tetragonal Li<sub>2</sub>BaSiTe<sub>4</sub>(100) slab in I-42m / DFT (r2SCAN) / ionization potential: 5.69 eV
monoclinic Hg<sub>2</sub>ZnTe<sub>3</sub> in Cc / r²SCAN+rVV10 / formation energy: -0.28 eV/atom
Cu3TaTe4 in P-43m / an optimally tuned hybrid (PBE-based, with a spin-orbit correction) / computed excess of the least direct gap over the band gap, by the optimally tuned hybrid: 0.66 eV
monoclinic Y<sub>2</sub>O<sub>2</sub>(O<sub>2</sub>) in C2/m, (001)-oriented surface / DFT (r2SCAN) / surface energy: 1.06 J/m2
orthorhombic Li<sub>3</sub>FeSiO<sub>5</sub> in Pna2<sub>1</sub> / derived from the RPA on the spins' coupling (on r²SCAN+U's orbitals) / lead of the best antiparallel order over parallel spins by the RPA: 170 meV per magnetic atom
orthorhombic BaCrF<sub>5</sub> in P2<sub>1</sub>2<sub>1</sub>2<sub>1</sub> / r²SCAN+U / computed least direct gap: 4.06 eV
monoclinic Fe<sub>6</sub>GeB<sub>2</sub>(012) slab in C2/m / DFT (r2SCAN) / work function: 4.69 eV
chalcopyrite CuGaTe<sub>2</sub> / DFT (r2SCAN) / density: 5.90 g/cm³ / energy above competing phases: -36 meV/atom / cohesive energy: 3.16 eV/atom [measured: density 5.99 g/cm³ (chalcopyrite), cohesive energy 3.239 eV per atom (heat of atomization)]
rhombohedral CaSnSe<sub>2</sub>(0001) slab in R-3m / r²SCAN+rVV10 / surface energy: 0.37 J/m2
CuCrO4 in Cmcm / r²SCAN+U+rVV10 / bulk modulus: 87 GPa
D022 VAl<sub>3</sub> in I4/mmm / DFT (r2SCAN) / volume: 14.4 Å³/atom
tetragonal FeSn<sub>2</sub>(312) slab in I4/mcm / DFT (r2SCAN) / work function: 4.25 eV
cubic Dy<sub>4</sub>NiTl(111) slab in F-43m, spin-paired calculation / DFT (r2SCAN) / surface energy: 1.07 J/m2
rhombohedral Sc<sub>2</sub>GeSe in R-3m / r²SCAN+rVV10 / shear modulus: 52 GPa / Young's modulus: 128 GPa
monoclinic LiAs in P2<sub>1</sub>/c / the RPA on the volume (on r²SCAN's orbitals) / volume by the RPA: 17.89 Å³ per atom [measured: volume 18.01 Å³/atom (diffraction)]
hexagonal HfMnGe(20-21) slab in P-62m / DFT (r2SCAN) / surface energy: 1.91 J/m2
tetragonal ordered Mg<sub>0.5</sub>Hg<sub>0.5</sub>SnP<sub>2</sub> in I-4 / DFT (r2SCAN) / bulk modulus: 64 GPa
cubic LiZnP in F-43m / the RPA on a second structure type (on r²SCAN's orbitals) / relative energy of the ZrBeSi-type form by the RPA: 132 meV per atom / absolute RPA energy difference from the ZrBeSi-type form: 132 meV per atom
monoclinic NaP<sub>4</sub>N<sub>7</sub> in C2/c / diffusion Monte Carlo on cohesion (with LDA's fixed nodes, against r²SCAN) / correction by diffusion Monte Carlo to the cohesive energy: -0.01 eV per atom
Tl2BaTe2 in P-3m1 / the RPA on the volume (on r²SCAN's orbitals) / volume by the RPA: 40.34 Å³ per atom
MnF2 in Pbcn / derived from the RPA on the spins' coupling (on r²SCAN+U's orbitals) / absolute difference in energy between parallel spins and the best other order by the RPA: 17 meV per magnetic atom
monoclinic GeMoO<sub>2</sub> in P2/c / r²SCAN+U / magnetic moment: 0.00 μB/atom
Ba2ScSbO6 in Fm-3m / diffusion Monte Carlo on cohesion (with LDA's fixed nodes) / cohesive energy by diffusion Monte Carlo: 5.71 eV per atom
cubic K<sub>6</sub>SrBr<sub>8</sub> in Fm-3m / DFT (r2SCAN) / bulk modulus: 13 GPa
tetragonal Tl<sub>2</sub>HgSiTe<sub>4</sub> in I-42m / G0W0 from r²SCAN / least direct gap by G0W0 from r2SCAN: 1.30 eV / excess of the least direct gap over the band gap by G0W0 from r2SCAN: 0.20 eV
monoclinic VO<sub>2</sub> in C2 / hybrid DFT (HSE06) / computed least direct gap: 2.23 eV / density: 4.03 g/cm³ / energy above competing phases: -35 meV/atom [measured: VO2 (P21/c): density 4.654 g/cm³]
cubic ordered Mg<sub>0.75</sub>Hg<sub>0.25</sub>S in P-43m / DFT (r2SCAN) / volume: 23.4 Å³/atom
spinel ZnIn<sub>2</sub>O<sub>4</sub> / r²SCANh / magnetic moment: 0.00 μB/atom
tetragonal AlRu<sub>2</sub>O<sub>6</sub> in P4<sub>2</sub>/mnm / DFT (r2SCAN) / volume: 10.0 Å³/atom
rhombohedral LaMg<sub>2</sub>Ni<sub>9</sub>(10-14) slab in R-3m / DFT (r2SCAN) / work function: 3.90 eV
orthorhombic TbCoGa in Pnma / DFT (r2SCAN) / density: 9.02 g/cm³ / energy above competing phases: 99 meV/atom / states at Fermi level: 0.55 per eV per atom
tetragonal Ba<sub>3</sub>Bi<sub>2</sub>O<sub>6</sub> in I4/mmm / HSE06, with r²SCAN's spin-orbit correction / computed band gap in the cell: 1.04 eV